Simulation summary

| formula | space group | theory | result | lab value |
|---|---|---|---|---|
| monoclinic AgPb2IBr4 | C2/m | r2SCAN+rVV10 shifted to the HSE06 gap | long-wavelength index of refraction 2.44; high-frequency dielectric constant 5.95; real refractive index (589 nm) 2.61; birefringence in the long-wavelength limit 0.191; birefringence at 589 nm 0.235; Abbe number (νd) 11 | - |
| orthorhombic Y6CuAu5 | Cmmm | r2SCAN | reflectivity for light of wavelength 450 nm 31 %; reflectivity for light of wavelength 550 nm 36 %; reflectivity for light of wavelength 633 nm 50 %; reflectivity for light of wavelength 650 nm 55 % | - |
| Ag3NiF6 | P21/c | r2SCAN+U | mean Bader atomic volume of silver 17.3 Å3; mean Bader atomic volume of nickel 8.4 Å3; mean Bader atomic volume of fluorine 12.3 Å3 | - |
| tetragonal BaPtZn2Sn | I4mm | r2SCAN | reflectivity for light of wavelength 450 nm 56 %; reflectivity for light of wavelength 550 nm 67 %; reflectivity for light of wavelength 633 nm 64 %; reflectivity for light of wavelength 650 nm 64 % | - |
| monoclinic CaCrNpO6 | C2/c | r2SCAN shifted to the HSE06 gap | long-wavelength index of refraction 2.18; high-frequency dielectric constant 4.77; real refractive index (589 nm) 2.30; birefringence in the long-wavelength limit 0.339; birefringence at 589 nm 0.406; direct-transition absorption onset at α = 1 × 10⁴ cm⁻¹ 2.60 eV | - |
| L21 Au2MnAl | - | r2SCAN | volume 16 Å3/atom | - |
| monoclinic V8Cr2Ir | C2/m | r2SCAN | Vzz(Cr) 1.57 ×10²¹ V/m²; EFG asymmetry (Cr) 0.05; Cr quadrupolar coupling magnitude 5.69 MHz; highest nuclear quadrupole resonance frequency of chromium 2.85 MHz | - |
| orthorhombic Pr2Zn3Ge6 | Cmcm | r2SCAN | 5d-projected electron count per Pr site in the occupied bands 2.4; centre of gravity of the occupied Pr 5d states with respect to the Fermi energy -3.06 eV; 3d-projected electron count per Zn site in the occupied bands 9.9; centre of gravity of the occupied Zn 3d states with respect to the Fermi energy -7.99 eV; 4s-projected electron count per Ge site in the occupied bands 1.4; centre of gravity of the occupied Ge 4s states with respect to the Fermi energy -8.88 eV | - |
| monoclinic Ca8NiN2 | C2/m | r2SCAN | elastic constant C44 12.4 GPa; elastic constant C55 16.7 GPa; elastic constant C66 9.9 GPa; elastic constant C15 0.5 GPa; elastic constant C25 2.2 GPa; elastic constant C35 -2.4 GPa | - |
| rhombohedral KTaI3Cl3 | R3m | r2SCAN+rVV10 | VBM-referenced center of mass of the occupied Cl 3p partial DOS -3.27 eV | - |
| orthorhombic Ta5Fe6Al | Immm | r2SCAN | average Bader charge of Ta 0.85 e; average Bader charge of Fe -0.93 e; average Bader charge of Al 1.32 e | - |
| tetragonal In4VCl6 | P4/mnc | r2SCAN+U+rVV10 | ΔHf -1.1 eV atom⁻¹ | - |
| SrRhAl2 | Cmcm | r2SCAN | bulk elastic modulus 60 GPa | - |
| triclinic C16H12O2S | P-1 | r2SCAN+rVV10 shifted to the HSE06 gap | refractive index at 589 nm nearly normal to the bc plane 1.75; index of refraction at 589 nm for light polarized 35° from the c-axis 1.94; n (λ = 589 nm, E at 32° to b) 2.15 | - |
| B13C2 | R-3m | r2SCAN | Vzz(C) -1.16 ×10²¹ V/m²; EFG asymmetry (C) 0.00 | - |
| cubic Cd3Al2Si3O12 | Ia-3d | r2SCAN | shear modulus of elasticity 92.7 GPa; Young's modulus (Y) 238 GPa; Poisson's ratio 0.28; mass density 5.36 g/cm³; bulk modulus 181 GPa; A^U 0.02 | - |
| trigonal Pb2TeI2 | P-3m1 | r2SCAN+rVV10 shifted to the HSE06 gap | ordinary refractive index at 589 nm 3.70; index of refraction along c at a wavelength of 589 nm 3.53 | - |
| tetragonal HfZr2TiN | P4/mmm | r2SCAN | Vzz(Hf) -34.4 ×10²¹ V/m²; EFG asymmetry (Hf) 0.00; Hf quadrupolar coupling magnitude 2805 MHz; highest nuclear quadrupole resonance frequency of hafnium 601 MHz; Vzz(Zr) -12.4 ×10²¹ V/m²; EFG asymmetry (Zr) 0.05 | - |
| trigonal WMo2Br12 | P-31m | r2SCAN+U+rVV10 | ΔE_hull 2 meV/atom; mass density 5.04 g/cm³ | - |
| monoclinic Sr(SH)2·2H2O | C2/m | r2SCAN+rVV10 | 2p-projected electron count per O site in the occupied bands 5.0; VBM-referenced center of mass of the occupied O 2p partial DOS -4.70 eV; 1s-projected electron count per H site in the occupied bands 0.5; VBM-referenced center of mass of the occupied H 1s partial DOS -6.35 eV; 3p-projected electron count per S site in the occupied bands 4.9; VBM-referenced center of mass of the occupied S 3p partial DOS -1.37 eV | - |
| Ba2Au4ZnSn3 | P-4m2 | r2SCAN | Vzz(Ba) -1.83 ×10²¹ V/m²; EFG asymmetry (Ba) 0.15; Ba quadrupolar coupling magnitude 10.4 MHz; highest nuclear quadrupole resonance frequency of barium 5.23 MHz; Vzz(Zn) 4.21 ×10²¹ V/m²; EFG asymmetry (Zn) 0.00 | - |
| tetragonal CaIn2Ga2 | I4/mmm | r2SCAN | width of the hyperbolic frequency range 0.17 eV; mean imaginary part of the interband dielectric function from 800 to 2500 nm 26 | - |
| monoclinic Cs3UNp2Se6 | C2/m | r2SCAN+rVV10 | effective density of states in the valence band at 300 K 2.8e+20 per cm³; VB1–VB2 splitting in the spin channel of the VBM 0.00 eV; energy separation between the spin-up and spin-down valence-band maxima 2.19 eV | - |
| Tl4PbTe3 | I4/mcm | HSE06 | calculated band-gap energy 0.4 eV | band gap 0.19 eV (tetragonal, single crystal, ellipsometry / UV-vis diffuse reflectance) |
| monoclinic Ba2Au6GaBi | C2/m | r2SCAN | Ga quadrupolar coupling magnitude 25.7 MHz; highest nuclear quadrupole resonance frequency of gallium 13.6 MHz; Vzz(Bi) 59.1 ×10²¹ V/m²; EFG asymmetry (Bi) 0.87; Bi quadrupolar coupling magnitude 603 MHz; highest nuclear quadrupole resonance frequency of bismuth 94.1 MHz | - |
| Ba3Pd2Sn2 | Pbcm | r2SCAN | 5p-projected electron count per Ba site in the occupied bands 6.0; centre of gravity of the occupied Ba 5p states with respect to the Fermi energy -13.89 eV; 4d-projected electron count per Pd site in the occupied bands 9.5; centre of gravity of the occupied Pd 4d states with respect to the Fermi energy -2.75 eV; 5s-projected electron count per Sn site in the occupied bands 1.6; centre of gravity of the occupied Sn 5s states with respect to the Fermi energy -7.01 eV | - |
| orthorhombic Cs2ZnSiO4 | Cmc21 | HSE06 | calculated lowest direct bandgap 5.24 eV; bandgap calculated with spin–orbit coupling (SOC) 5.18 eV | - |
| orthorhombic Rb2CoTiS4 | Fddd | r2SCAN+rVV10 | effective mass of holes in the a direction 1.9 m₀; hole effective mass along b 8.9 m₀; hole effective mass along [001] 37 m₀ | - |
| triclinic C18H18N2O6 | P-1 | r2SCAN+rVV10 | ΔE_hull 214 meV/atom; atomisation energy per atom 5.01 eV atom⁻¹; mass density 1.50 g/cm³ | - |
| orthorhombic LaPt4Ga | Cmmm | r2SCAN | ε1 at 633 nm -4.6; imaginary part of the dielectric function at 633 nm 21 | - |
| trigonal Li2UCl6 | P-31m | HSE06 | magnitude of the largest U magnetic moment within atomic spheres 1.88 Bohr magnetons | - |
| tetragonal Fe2Ni9Ga | P4/mmm | r2SCAN | elastic constant C11 293 GPa; elastic constant C12 166 GPa; elastic constant C13 166 GPa; elastic constant C33 290 GPa; elastic constant C44 143 GPa; elastic constant C66 146 GPa | - |